DFT results

As measured, NaAsS2 (P21/c) has a volume of 23.13 Å³/atom (diffraction). Calculations on NaAsS2 in P21/c with r2SCAN+rVV10 yield a V/N of 21.9 Å3/atom.
With r2SCAN, we obtain for tetragonal ZnCa<sub>2</sub>PN in P4/mmm, No. 123 a V/N of 17.9 Å3/atom.